Task: estimate the DFT-PBEsol result for Mg2Ir2Si (P4/mbm).
Answer: B<sub>0</sub> 146 GPa

Task: estimate the DFT-r2SCAN result for the In<sub>Ti</sub><sup>0</sup> defect (13-fold site) in titanium indium oxide Ti<sub>9</sub>In<sub>3</sub>O<sub>2</sub> (P-3m1) (28-atom cell).
Answer: average outward relaxation of the first-neighbor shell around the defect 0.470 angstrom and greatest distance moved by any host atom 0.470 angstrom

Task: estimate the BEEF-vdW result for the In<sub>Al</sub> defect (site 2 of 3) in La-Au-Ag-Al compound La<sub>2</sub>Au<sub>3</sub>AgAl<sub>4</sub> (C222) (1 in 12).
Answer: density of electronic states g(E) within roughly 0.4 eV on either side of the Fermi level 0.562 states/eV per atom

As measured, TiTe2 (P-3m1) has a band gap of 0 eV (metallic, no gap).
Q: What does rVV10 give for TiTe2 (R-3m)?
A: The calculated electronic band gap is 0.0 eV.